{"compound": "LuVS₄", "space_group": "I4₁/amd, tetragonal", "method": "DFT (PBE)", "formation energy [eV per atom]": -1.23}
{"compound": "TiW₇", "space_group": "Im3̄m, cubic", "method": "DFT (PBE)", "formation energy [eV per atom]": -0.06}
{"compound": "TaSiC₂", "space_group": "P4̄m2, tetragonal", "method": "DFT (PBEsol)", "formation energy [eV per atom]": 0.04}
{"compound": "Re₃Ga", "space_group": "Pm3̄n, cubic", "method": "r²SCAN+SOC", "formation energy [eV per atom]": 0.27}
{"compound": "NiCuSn", "space_group": "I4mm, tetragonal", "method": "DFT (PBEsol)", "formation energy [eV per atom]": -0.05}
{"compound": "LuNi₂Si₂", "space_group": "I4/mmm, tetragonal", "method": "DFT (LDA)", "remark": "doubtful: it includes the strain energy of another functional's geometry", "formation energy [eV per atom]": -0.89}
{"compound": "AlBNSb", "space_group": "R3m, rhombohedral", "method": "DFT (PBEsol)", "formation energy [eV per atom]": -0.23}
{"compound": "K4CdAs2", "space_group": "R-3m", "method": "LAK", "formation energy [eV per atom]": -0.54}
{"compound": "LiHgN", "space_group": "F-43m", "method": "PET-OMAD-S (machine-learned potential)", "formation energy [eV per atom]": 0.26}
{"compound": "VNb₂N₃", "space_group": "P6̄m2, hexagonal", "method": "PET-OMAD-S (machine-learned potential)", "formation energy [eV per atom]": -1.32}
{"compound": "TlH₃", "space_group": "Pm3̄m, cubic", "method": "DFT (PBEsol)", "formation energy [eV per atom]": 0.51}
{"compound": "Sc₂InGaN₄", "space_group": "R3̄m, rhombohedral", "method": "DFT (PBEsol)", "formation energy [eV per atom]": -1.01}
{"compound": "ordered NbAs₀.₅P₁.₅", "space_group": "Cm, monoclinic", "method": "DFT (PBEsol)", "formation energy [eV per atom]": -0.73}
{"compound": "Ba₂Mg₄Sb₃As", "space_group": "Cm, monoclinic", "method": "PET-OMAD-S (machine-learned potential)", "formation energy [eV per atom]": -0.81}
{"compound": "ε-TaN", "space_group": "P6̄2m, hexagonal", "lab value": "TaN (phase not stated): formation enthalpy = -58.2 kcal/mol, or -1.26 eV/atom (298 K)", "method": "DFT (r2SCAN)", "formation energy [eV per atom]": -1.35}
{"compound": "In2AlPSb2", "space_group": "I-4m2", "method": "rSCAN", "remark": "doubtful: it includes the strain energy of another functional's geometry", "formation energy [eV per atom]": -0.26}
{"compound": "MgPb₂S₂Se", "space_group": "I4/mmm, tetragonal", "method": "DFT (r2SCAN)", "formation energy [eV per atom]": -0.92}
{"compound": "TaNb₂N₃", "space_group": "P6̄m2, hexagonal", "method": "PET-MAD-S 1.6 (machine-learned potential)", "formation energy [eV per atom]": -1.37}
{"compound": "Cs₄HF₃", "space_group": "Pm3̄m, cubic", "method": "DFT (PBEsol)", "formation energy [eV per atom]": -2.05}
{"compound": "BGaP₂", "space_group": "P4̄m2, tetragonal", "method": "DFT (PBEsol)", "formation energy [eV per atom]": -0.20}
{"compound": "BaV2H2", "space_group": "P-3m1", "method": "DFT (PBEsol)", "formation energy [eV per atom]": 0.40}
{"compound": "K₄HI₃", "space_group": "Pm3̄m, cubic", "method": "DFT (PBEsol)", "formation energy [eV per atom]": -1.20}
{"compound": "InAl₂N₃", "space_group": "P3m1, trigonal", "method": "DFT (r2SCAN)", "formation energy [eV per atom]": -1.04}
{"compound": "BeZnS2", "space_group": "P-4m2", "method": "DFT (r2SCAN)", "formation energy [eV per atom]": -1.09}
{"compound": "auricupride (AuCu₃)", "lab value": "formation enthalpy = -29 kJ/mol (320 K)", "method": "DFT (PBEsol)", "formation energy [eV per atom]": -0.05}
{"compound": "AlB₂N₂P", "space_group": "I4̄m2, tetragonal", "method": "DFT (PBEsol)", "formation energy [eV per atom]": -0.68}
{"compound": "NbCo₂Ga", "space_group": "P4/mmm, tetragonal", "method": "DFT (PBE)", "formation energy [eV per atom]": -0.21}
{"compound": "WC-type TaAs", "method": "DFT (r2SCAN)", "formation energy [eV per atom]": -0.64}
{"compound": "TiTaRuAl", "space_group": "P4mm, tetragonal", "method": "DFT (PBEsol)", "formation energy [eV per atom]": -0.32}
{"compound": "Be5Co", "space_group": "F-43m", "method": "DFT (LDA)", "formation energy [eV per atom]": -0.21}
{"compound": "CsCl-type RuSi", "space_group": "Pm-3m", "lab value": "RuSi (phase not stated): formation enthalpy = -84.5 kJ/mol (298 K)", "method": "DFT (PBE)", "formation energy [eV per atom]": -0.62}
{"compound": "LaIr₃B₂", "space_group": "P6/mmm, hexagonal", "method": "DFT (PBE)", "formation energy [eV per atom]": -0.62}